First-principles data

SiI2Br (space group C2/m), (001) surface by r2SCAN+rVV10 -> valence band maximum below the vacuum level 6.76 eV
calcite-type scandium borate by SCAN -> cell volume per atom 9.9 Å^3/atom; vs experiment: volume 9.93 Å³/atom (diffraction)
(110)-oriented tetragonal CuZrSiAs surface (space group P4/nmm, No. 129) by DFT (r2SCAN) -> surface energy 1.54 J/m^2
monoclinic Hf6GaN3 (space group P2_1/m, No. 11) by DFT (r2SCAN) -> ΔEf -1.26 eV per atom
trigonal Ca2SrP2 (space group P-3m1, No. 164) by r2SCAN+rVV10 -> shear modulus G 26 GPa, Young's modulus 65 GPa
rhombohedral rubidium hexafluoroniobate (space group R-3, No. 148) by DFT (r2SCAN) -> shear modulus G 10 GPa, Young's modulus 25 GPa
monoclinic Sr4BaO5 (space group C2/m, No. 12) by r2SCAN+U -> density 5.24 g cm⁻³, formation energy with respect to competing phases 17 meV atom⁻¹
Y12MgCo5 (space group Immm), (011) surface by DFT (r2SCAN) -> surface energy 1.14 J/m^2
rhombohedral Rh3Mg2Si (space group R-3m, No. 166) by DFT (r2SCAN) -> density 7.00 g cm⁻³, formation energy with respect to competing phases 166 meV atom⁻¹, cohesive energy (E_coh) 4.67 eV per atom, electronic density of states at the Fermi level N(EF) 0.60 per eV per atom
A15 V3Pd (space group Pm-3n) by DFT (PBEsol) -> ΔEf -0.16 eV per atom
orthorhombic GaZnON (space group Pmc2_1, No. 26) by DFT (r2SCAN) -> bulk modulus 160 GPa
C15b Ni4MgLa, species: N2, one step: N2 by BEEF-vdW -> energy released on N2 uptake 3.37 eV per molecule, relative mass taken up as N2 in the first step 2.3 %
(10-12)-oriented hexagonal SnZrCu2 surface (space group P6_3/mmc, No. 194) by DFT (r2SCAN) -> work function φ 4.03 eV
kolbeckite (ScPO4·2H2O) by r2SCAN+rVV10 -> density 2.39 g cm⁻³, formation energy with respect to competing phases 13 meV atom⁻¹, cohesive energy (E_coh) 4.98 eV per atom; vs experiment: density 2.39 g/cm³ (kolbeckite)
Chevrel-phase Mo6YS8 by DFT (r2SCAN) -> ΔEf -1.06 eV per atom
TiS (space group P-6m2) by r2SCAN+DMFT at 600 K with a fixed double counting -> minimum of the magnetic-ion character at the VBM and at the CBM (DMFT, 0 if gapless or if the gap is set by a wide band) 0.00 %
orthorhombic NiNa2Se2 (space group Cmc2_1, No. 36) by DFT (r2SCAN) -> density 4.11 g cm⁻³, formation energy with respect to competing phases 19 meV atom⁻¹, cohesive energy (E_coh) 3.25 eV per atom
(0001)-oriented rhombohedral Zr2MgH6 surface (space group R-3m, No. 166) by DFT (r2SCAN) -> surface energy 0.90 J/m^2
tetragonal Zn9Cu2Ca (space group I4_1/amd, No. 141), temperature: 300 by DFT (r2SCAN) (remark: without scattering by electrons; metallic, and in good metals electrons carry most of the heat; the lattice part leaves out scattering by electrons, so may be too high) -> κL along the highest-κ direction at 300 K (r2SCAN, BTE) 1.76 W/(m K), isotopically pure average lattice thermal conductivity at 300 K (r2SCAN, BTE) 1.61 W/(m K), lattice thermal conductivity κa at 300 K from r2SCAN BTE calculations 1.51 W/(m K), b-axis κl at T = 300 K obtained by solving the BTE with the r²SCAN functional 1.51 W/(m K), κph ∥ c (300 K, BTE, r2SCAN) 1.76 W/(m K)
monoclinic MgLaCaSbO6 (space group P2_1, No. 4), nonmagnetic calculation by DFT (r2SCAN) -> cell volume per atom 12.3 Å^3/atom
MnCr2O8 (space group P-3) by HSE06+D3 -> ΔEf -1.36 eV per atom
MnFe3Al4 (space group P4/mmm), no spin by DFT (r2SCAN) -> calculated bandgap energy 0.00 eV
tetragonal ZrMgLi2O4 (space group I-4m2, No. 119) by derived from the RPA on the volume (on r2SCAN's orbitals) -> density (RPA) 4.053 g cm⁻³
orthorhombic Rh3Cr2 (space group Cmcm, No. 63) by DFT (r2SCAN) -> bulk modulus 196 GPa